formula  space group  case  functional  remark  result  experiment
rhombohedral Pt3NiTe4  R3m  -  rev-vdW-DF2  -  density of electronic states g(E) within roughly 0.2 eV on either side of the Fermi level 0.489 states/eV per atom  -
sphalerite (ZnS)  -  +2.4% axial strain in the [111] direction  PBEsol  -  average volume per atom 19.5 Å3/atom  unstrained ZnS (F-43m): volume = 19.78 Å³/atom (diffraction)
orthorhombic La4AgMnO8  Cmmm  -  PBE+U  -  formation energy from the elements -2.96 eV/atom  -
rhombohedral GaNiO3  R-3  -  PW91  not the ground state; doubtful: the run may have ended in a false, metastable or unconverged electronic or spin state  density of electronic states g(E) within roughly 0.2 eV on either side of the Fermi level 0.725 states/eV per atom; maximum local spin moment 0.770 Bohr magnetons  -
monoclinic CdMnS2  C2/m  +2% (001) biaxial strain  LDA  -  net magnetization 0.00 μB per atom  -
Cs3RbCl4  Cmmm  +1% uniaxial strain along [010]  PET-OMat-S (machine-learned potential)  -  average volume per atom 36.3 Å3/atom  -
GaP  F-43m  on the lattice of GaAs  PBE+D3(BJ)  -  Voigt–Reuss–Hill shear modulus 45.41 GPa; Hill-averaged Young's modulus 101.4 GPa; elastic stiffness constant C11 90.39 GPa; elastic stiffness constant C12 20.99 GPa; elastic stiffness constant C44 54.37 GPa  unstrained GaP (F-43m): shear modulus = 56.5 GPa, Young's modulus = 140 GPa, C11 = 141 GPa, C12 = 62.03 GPa, C44 = 70 GPa
trigonal Pd6Si2Ge  P3  -  PW91  doubtful: it includes the strain energy of another functional's geometry  relative energy E_rel (reference: P-6 ordering) 17.67 meV atom⁻¹  -
rhombohedral LaYAl2O6  R32  under uniaxial strain of +3.6% in the [11-20] direction, other dimensions fixed  PBE0+D3(BJ)-ATM  doubtful: the cells may differ in a second way, such as a distortion that only some of them made, so their differences needn't come from the stated change  theoretical E_g^dir 6.622 eV  -
trigonal ZrSiC2  P3m1  -  PBEsol  -  orientationally averaged effective hole mass (harmonic average) 0.796 m₀  -
CuCrTe2  P-4m2  -  PBEsol  -  mass density 5.912 g/cm³; average nearest-neighbor distance 2.555 Å; a-axis length 4.226 Å; c 5.831 Å; average of the 4 shortest interatomic distances from the Cr site 2.593 Å  -
monoclinic YIn2Cu3O6  C2/m  +2.4% axial strain in the [001] direction  PBEsol  -  strain energy per atom 2.840 meV atom⁻¹; σ_uniaxial (tensile > 0) 2.929 GPa  -